With PBEsol, we obtain for AuSeTeTl (P3m1, trigonal) (under 2 GPa pressure) a cell volume per atom of 29.9 Å3/atom.

Calculations on ordered Mg0.375Zn0.625S (Pm, monoclinic) (under biaxial strain of -2% in the (100) plane) with LDA yield an average electron effective mass of 0.19 m0.

With PET-OMAD-S (machine-learned potential), we obtain for PbSiSn2 (R3m, rhombohedral) an enthalpy of formation of 0.22 eV/atom.

With LDA, we obtain for LiSnSr (P63/mmc, hexagonal) (under biaxial strain of +1.5% in the (0001) plane) a cell volume per atom of 26.7 Å3/atom.

With PBE+D3, we obtain for Li16N8OSb2 (R-3, rhombohedral) (under 3 GPa pressure) a theoretical Eg^dir of 2.774 eV.

Calculations on CrFeO3 (R-3) (+1.2% uniaxial strain along [0001]) with PBE (remark: doubtful: the gap is so narrow that the bands may be crossed or inverted) yield a theoretical energy gap of 0.06 eV. Experiment gives unstrained CrFeO3 (alloy, R-3c) a band gap of 1.67 eV (diffuse reflectance at room temperature).

With PBE+D3(BJ), we obtain for InTe-II (under uniaxial strain of -1% in the [001] direction) (remark: without LO-TO splitting) a highest optical phonon frequency at Γ of 100 1/cm.

With GW (G₀W₀@PBE), we obtain for hexagonal La2O3 (under biaxial strain of +2% in the (0001) plane) a theoretical Eg^dir of 5.267 eV. As measured, La2O3 (C-form, Ia-3) has an optical gap of 5.6 eV (film, onset of strong absorption, UV absorption edge).

With HSE06@PBE, we obtain for hexagonal GeSb4Te7 (+1% (0001) biaxial strain, out-of-plane dimension fixed) (remark: doubtful: the step to a band edge, which was taken from another method's bands, may not hold here) a theoretical energy gap of 0.28 eV. When GeSb4Te7 (amorphous) is measured, the optical gap is 0.5 eV (film, optical transmission).

With revPBE, we obtain for Sn3Ge4C (P3m1) (-1.5% biaxial strain in the (10-10) plane) a theoretical energy gap of 0.00 eV.

With MACE-MPA-0 (machine-learned potential), we obtain for CuIn2Se3Br (P1) (-1% uniaxial strain along [100]) a cell volume per atom of 29.0 Å3/atom.

Calculations on CNb3P2 (R32, rhombohedral) with PBEsol yield an average DOS within approximately ±0.2 eV of the Fermi level of 0.683 states/eV per atom, a VRH shear modulus G of 96.68 GPa, a Young's modulus (Voigt–Reuss–Hill average) of 252.3 GPa, a C11 of 294.9 GPa, a C12 of 158.9 GPa and a C13 of 160.7 GPa.

Calculations on CaMn2Sb2 (P-3m1, trigonal) (under biaxial strain of -0.8% in the (0001) plane) with r2SCAN yield a magnetic moment per atom of 0.00 μ_B/atom.

Calculations on HfPtS4 (P2/m, monoclinic) with r2SCAN yield an average electron effective mass of 0.45 m0.

With PET-MAD-S 1.6 (machine-learned potential), we obtain for GeSe3Sn2 (P-3m1, trigonal) a cell volume per atom of 25.7 Å3/atom.

With PET-OMat-S (machine-learned potential), we obtain for rhombohedral BiFeO3 (under biaxial strain of -3% in the (0001) plane) (remark: not the ground state) a cell volume per atom of 12.5 Å3/atom. When unstrained BiFeO3 (R3c) is measured, the volume is 12.36 Å³/atom (296 K, diffraction).